Computed values

Crystal; Symmetry; System; Functional; Remark; Result; experiment
GaAlN2; P3m1; -; G0W0@r2SCAN (with r2SCAN's spin-orbit coupling added); -; "calculated direct bandgap E_g,dir (G0W0 with SOC) 4.72 eV; lowest direct bandgap relative to the fundamental bandgap (one-shot GW with spin-orbit interaction) 0.00 eV"; -
trigonal PbInIO₆; P312; -; MPB, on r2SCAN with the gap of HSE06; -; minimum pitch between two waveguides at 450 nm 716 nm; -
(131̄) monoclinic Lu₆Te₂S surface; P2₁/c; -; r2SCAN; -; γ_surf 0.98 J/m2; -
α-Sr2CrO4; I4/mmm; (001) surface; r2SCAN; -; γ_surf 0.70 J/m2; -
CdZnSi2P4; I-4; -; an optimally tuned hybrid (PBE-based, with a spin-orbit correction); -; calculated difference between the minimum direct gap and the fundamental gap with the optimally tuned hybrid functional 0.00 eV; -
MgZn3O4; Pmn21; temperature: 300; Boltzmann equation in r2SCAN; -; "avg. lattice thermal conductivity (LTC) at room temperature with the r2SCAN meta-GGA 27.24 W/m·K; minimum principal component of κ_ph(300 K) from the BTE at the r²SCAN level 25.27 W/m·K; ratio of largest to smallest principal lattice thermal conductivity at room temperature from the phonon Boltzmann equation at the r²SCAN level 1.20; mean phonon Γ/ω at room temperature (r2SCAN BTE) 1.02 %; proportion of κ_L due to wave-like phonon tunnelling at room temperature (Boltzmann equation, r2SCAN) 1.00 %"; -
triclinic Na₄PbO₄; P1̄; -; r2SCAN; -; bulk modulus B_0 50 GPa; -
orthorhombic K₂SiN₂; Ibam; -; Slack's formula on r2SCAN's elastic constants; -; lattice thermal conductivity estimated with the Slack equation at room temperature 1.5 W/m·K; -
NdCoAl4; Pmma; -; r2SCAN; -; bulk modulus B_0 98 GPa; -
(011̄1) trigonal Sc₄In₂O₉ surface; P3̄c1; -; r2SCAN; -; γ_surf 1.60 J/m2; -
Ca3YPd4; P4/mmm; -; r2SCAN; -; E_f -0.74 eV/atom; -
triclinic Au₂ThF₈; P1̄; -; r2SCAN+rVV10; -; E_f -2.53 eV/atom; -
hexagonal Zr₂N₂Po; P6₃/mmc; -; r2SCAN; "without scattering by electrons; metallic, and in good metals electrons carry most of the heat; the lattice part leaves out scattering by electrons, so may be too high"; "BTE-calculated LTC along the a axis at room temperature using r2SCAN 14.09 W/m·K; b-axis κ_l at room temperature obtained by solving the BTE with the r²SCAN functional 14.09 W/m·K; c-axis lattice thermal conductivity at room temperature from the Boltzmann transport equation with r2SCAN 5.78 W/m·K; isotope-pure κ_ph at room temperature, averaged over directions (BTE, r2SCAN) 11.50 W/m·K; r2SCAN-BTE phonon thermal conductivity at room temperature, maximised over all directions 14.09 W/m·K"; -
orthorhombic NaO₃; Imm2; -; r2SCAN; -; bulk modulus B_0 30 GPa; -
Mn3Fe4(PO4)6; P-1; -; r2SCAN+U; -; E_f -2.30 eV/atom; -
rhombohedral PrGaO₃; R3̄c; -; a fit to the RPA's screening (on r2SCAN's bands); -; screening wave vector 1.46 Å⁻¹; -
(112) tetragonal LaCu₂Sb₂ surface; P4/nmm; -; r2SCAN+rVV10; -; γ_surf 0.76 J/m2; -
triclinic NaMn₃(CO₃)₄; P1̄; -; r2SCAN+U; -; "density 3.43 g/cm^3; formation energy ΔE_cp relative to the most competing phases 2 meV atom⁻¹"; -
orthorhombic SbAsSe₃; Pnma; -; HSE06; -; calculated energy band gap 0.92 eV; -
orthorhombic K₂ZnTe₂; Ibam; -; HSE06; -; calculated energy band gap 2.89 eV; band gap 3.0 eV (powder, optical)
ordoñezite (ZnSb₂O₆); -; -; HSE06; -; net magnetic moment μ 0.00 Bohr magnetons per atom; -
(100) monoclinic Li₃Zn₃ScTi₅O₁₆ surface; P2₁; -; r2SCAN; -; γ_surf 1.04 J/m2; -
Sc2ZrOs2Cd; P4/mmm; -; r2SCAN; -; net magnetic moment μ 0.00 Bohr magnetons per atom; -
Zr2Mo2C3; C2/m; -; r2SCAN; -; "intermediate-to-maximum principal plasma frequency ratio 0.90; fraction of incident solar radiation absorbed by a flat surface 47 %; daylight transmittance at a film thickness of 10 nm 22 %; LSPR quality factor −ε′/ε″ (λ = 633 nm) 0.00; R(633 nm) 51 %; polarization-dependent reflectance difference (633 nm) 9 points"; -